{"compound": "2H-aluminum nitride", "system": "magnesium substitutional on aluminum, 1 in 18", "method": "r²SCAN", "calculated largest gap near EF [eV]": 4.422, "calculated energy gap between occupied and unoccupied states [eV]": 0.000, "experimental value": "undoped AlN (wurtzite, P63mc): band gap 6.2 eV (300 K, direct)"}
{"compound": "2H-molybdenum ditelluride", "space_group": "P63/mmc", "system": "under +1% of biaxial strain in the (0001) plane", "method": "HSEsol", "calculated largest gap near EF [eV]": 1.077, "calculated energy gap between occupied and unoccupied states [eV]": 1.077, "experimental value": "unstrained MoTe2 (2H, P63/mmc): band gap 1.0 eV"}
{"compound": "CaCdSi2O6", "space_group": "C2/c", "system": "neutral oxygen vacancy (site 1 of 3), 40-atom cell", "method": "B3LYP", "calculated largest gap near EF [eV]": 5.131, "calculated energy gap between occupied and unoccupied states [eV]": 5.131}
{"compound": "rutile titanium dioxide", "space_group": "P42/mnm", "method": "HSE", "calculated largest gap near EF [eV]": 3.315, "calculated energy gap between occupied and unoccupied states [eV]": 3.315, "experimental value": "band gap 3.0 eV (rutile)"}
{"compound": "ordered Sc0.5In0.5N", "space_group": "P3m1", "method": "HSE", "calculated largest gap near EF [eV]": 2.286, "calculated energy gap between occupied and unoccupied states [eV]": 2.286}
{"compound": "ordered Ge1.5Si1.5N4", "space_group": "Imm2", "system": "indium substitutional on silicon (6-fold site), 1 in 6", "method": "rSCAN", "calculated largest gap near EF [eV]": 1.687, "calculated energy gap between occupied and unoccupied states [eV]": 0.000}
{"compound": "BaPbTi2O6", "space_group": "I4mm", "method": "vdW-DF2", "calculated largest gap near EF [eV]": 2.014, "calculated energy gap between occupied and unoccupied states [eV]": 2.014}
{"compound": "SnZnTe2", "space_group": "R3m", "method": "PBE+D3", "calculated largest gap near EF [eV]": 0.396, "calculated energy gap between occupied and unoccupied states [eV]": 0.396}
{"compound": "HfSnS3Se", "space_group": "P3m1", "system": "neutral sulfur vacancy (site 2 of 3), 24-atom cell", "method": "r2SCAN+rVV10", "remark": "doubtful: the moment doesn't fit the electron count, so bands are partly filled on this k-mesh", "calculated largest gap near EF [eV]": 0.671, "calculated energy gap between occupied and unoccupied states [eV]": 0.000}
{"compound": "Ge2SiN4", "space_group": "Pm", "method": "HSE", "calculated largest gap near EF [eV]": 4.747, "calculated energy gap between occupied and unoccupied states [eV]": 4.747}
{"compound": "In2Al2As3P", "space_group": "Fmm2", "system": "neutral phosphorus antisite on the aluminum site, 40-atom cell", "method": "PBE0", "calculated largest gap near EF [eV]": 1.654, "calculated energy gap between occupied and unoccupied states [eV]": 1.654}
{"compound": "phenacite-type germanium nitride", "system": "neutral nitrogen vacancy (site 2 of 2), 28-atom cell", "method": "HSE", "calculated largest gap near EF [eV]": 2.174, "calculated energy gap between occupied and unoccupied states [eV]": 0.000}